Computed values

As measured, As2O5 (P212121) has a formation enthalpy of -217.9 kcal/mol (291 K). DFT-PBEsol gives As2O5 (C2/c) a ΔH_f of -1.09 eV/atom.
DFT-PBEsol predicts that RaMnTeO6 (P312) has a ΔH_f of -1.89 eV/atom.
DFT-r2SCAN predicts that rhombohedral Sc₄Ag₂CuAl (R-3m) has a ΔH_f of -0.33 eV/atom.
DFT-r2SCAN gives monoclinic WMo₂IrO₈ (P2/m) a ΔH_f of -1.76 eV/atom.
DFT (LDA) gives OsNi6Cu (P4/mmm) (remark: doubtful: it includes the strain energy of another functional's geometry) a ΔH_f of 0.05 eV/atom.
SevenNet-0 (machine-learned potential) predicts that trigonal Co₂Sn₃ (P-3m1) has a ΔH_f of -0.02 eV/atom.
DFT-r2SCAN gives trigonal PbHgSe₂ (P-3m1) a ΔH_f of -0.34 eV/atom.
DFT-PBEsol predicts that Ti5Ge (P-62m) has a ΔH_f of -0.26 eV/atom.
DFT-r2SCAN gives trigonal Pb₂Hg₃SnS₆ (P3m1) a ΔH_f of -0.36 eV/atom.
PBEsol+SOC gives Mo3Pd2 (I4/mmm) a ΔH_f of 0.02 eV/atom.
rVV10 gives monoclinic Mo₂Se₃Te (Cm) a ΔH_f of -0.40 eV/atom.
DFT-PBEsol predicts that tetragonal Ta₈GaP₃ (P422) has a ΔH_f of -0.60 eV/atom.
In the lab, V2AlC (P63/mmc) shows a formation enthalpy of -188 kJ/mol (give or take 0.037, at 298 K, from a reaction's equilibrium temperature). DFT-HSE06 predicts that rhombohedral V₂AlC (R-3m) (remark: doubtful: it includes the strain energy of another functional's geometry) has a ΔH_f of -0.54 eV/atom.
RPA@r2SCAN predicts that rhombohedral BaSn (R-3m) has a ΔH_f of -0.36 eV/atom.
DFT-PBEsol predicts that SnGe4Se5 (C2/m) has a ΔH_f of -0.28 eV/atom.
SCAN+rVV10 predicts that tetragonal Ti₄AuZn₃ (P4/mmm) (remark: doubtful: it includes the strain energy of another functional's geometry) has a ΔH_f of -0.34 eV/atom.
WC predicts that monoclinic LiBi₄Sb₃O₁₄ (C2/c) (remark: doubtful: it includes the strain energy of another functional's geometry) has a ΔH_f of -1.45 eV/atom.
optPBE-vdW predicts that trigonal RuPt₆Ag₃ (P3m1) (remark: doubtful: it includes the strain energy of another functional's geometry) has a ΔH_f of 0.05 eV/atom.
N12 gives Sn2CdHgTe4 (P2/m) (remark: doubtful: it includes the strain energy of another functional's geometry) a ΔH_f of -0.17 eV/atom.
DFT (LDA) predicts that cubic LiVPtCd (F-43m) has a ΔH_f of -0.23 eV/atom.
SevenNet-l3i5 (machine-learned potential) gives Pb4BiSbBr2 (P-1) a ΔH_f of -0.33 eV/atom.
DFT-PBEsol gives cubic Cs₂NbI₆ (Fm-3m) a ΔH_f of -1.17 eV/atom.
DFT-PBEsol predicts that orthorhombic AgMnTiS₄ (Imma) has a ΔH_f of -0.82 eV/atom.
DFT-HSE06 gives rhombohedral Sc₂InSe (R3m) (remark: doubtful: it includes the strain energy of another functional's geometry) a ΔH_f of -1.07 eV/atom.
DFT-PBEsol predicts that rhombohedral BaNiF₆ (R-3m) has a ΔH_f of -2.47 eV/atom.
DFT-HSE06 gives orthorhombic MnZnB (Cmmm) (remark: doubtful: it relaxed to a cell whose proportions differ from the given one's by over 8%) a ΔH_f of 0.09 eV/atom.
DFT-HSE06 gives monoclinic Cd₂Ga₃AlIn₂ (C2/m) a ΔH_f of 0.08 eV/atom.
DFT-PBEsol predicts that trigonal K₂LiTiCl₆ (P-3m1) has a ΔH_f of -1.86 eV/atom.
DFT-PBEsol gives monoclinic Co₈Pd₃ (C2/m) a ΔH_f of 0.08 eV/atom.
DFT (LDA) predicts that rhombohedral Ir₃Sn₄ (R-3m) (remark: doubtful: it includes the strain energy of another functional's geometry) has a ΔH_f of -0.14 eV/atom.
DFT (LDA) gives rhombohedral Ga₃AlBSb₅ (R3m) a ΔH_f of 0.05 eV/atom.
DFT-PBEsol gives monoclinic SnGa₄S₇ (Pc) a ΔH_f of -0.67 eV/atom.